First-principles data

| Crystal | Space group | Case | measured | Functional | Remark | Result |
|---|---|---|---|---|---|---|
| 21H-silicon carbide | - | - | SiC (R3m): volume 10.33 Å³/atom (diffraction) | r²SCAN+D3(BJ) | - | V/N 10.2 Å3/atom |
| Sn2Ge3Te5 | Immm, #71 | - | - | r²SCAN | - | lattice parameter along the a axis 4.326 Å; lattice parameter b 6.146 Å; unit cell dimension c 21.73 Å; density 6.283 g/cm³; mean NN distance 3.017 Å |
| monoclinic tungsten diphosphide | - | +2.25% shear deformation between [010] and [100] | unstrained WP2 (Cmc21): band gap 0 eV (a metal, no gap) | r²SCAN | - | computed VBM–CBM gap 0.00 eV |
| SrCd5Bi4 intermetallic | P-3m1, #164 | uniaxial [11-20] strain of +1%, laterally clamped | - | SOGGA | - | average DOS within approximately ±0.2 eV of the Fermi level 0.278 states/eV per atom |
| Pb4SnSe2Te3 | R-3m | - | - | PET-OMat-S (machine-learned potential) | - | B_0 40 GPa |
| Ca2Pt2Al intermetallic | Immm, #71 | under uniaxial strain of +1.5% in the [001] direction | - | GGA-PBEsol | - | V/N 21.1 Å3/atom |
| alpha-tellurium dioxide | - | under uniaxial strain of +2% in the [001] direction | unstrained TeO2 (P41212): band gap 3.58 eV (powder, 295 K, diffuse reflectance) | DD-r²SCANH | - | computed VBM–CBM gap 4.76 eV |
| Al5SiS4 | I4/m, #87 | - | - | HISS | doubtful: this method may have relaxed the cell to another structure than the given one | V/N 18.4 Å3/atom |
| AsOF | Cc, #9 | 4 GPa | - | TASK | - | computed smallest direct gap 5.380 eV |
| Ir3Ru2NiBa3As6 | F222, #22 | biaxial ε_∥ = +2.4%, (100) plane | - | r²SCAN | - | longest Ir–X distance (X = first-shell neighbor) 2.438 Å; relative change in the (100) interplanar spacing -1.513 % |
| Mo3WS6Se2 | Imm2, #44 | - | - | r²SCAN+rVV10 | - | electron effective mass m* 0.62 m₀ |
| SnSe2 | P-3m1 | on the lattice of SnS2 | - | rev-vdW-DF2 | without LO-TO splitting | top zone-centre optical mode 257 1/cm |